Computed values

r2SCAN predicts that Co4Zn (space group #87) (at 4 GPa) has a volume per atom of 11.0 Å3/atom.
r2SCAN predicts that Heusler TiCo2Al has a volume per atom of 12.2 Å3/atom.
MACE-MPA-0 (machine-learned potential) predicts that L10 CoPt (space group #123) (-2.4% uniaxial strain along [110]) has a volume per atom of 13.5 Å3/atom. When unstrained CoPt (P4/mmm) is measured, the volume is 13.34 Å³/atom (diffraction).
PET-OMat-S (machine-learned potential) gives Mg2OS (space group #59) a volume per atom of 14.2 Å3/atom.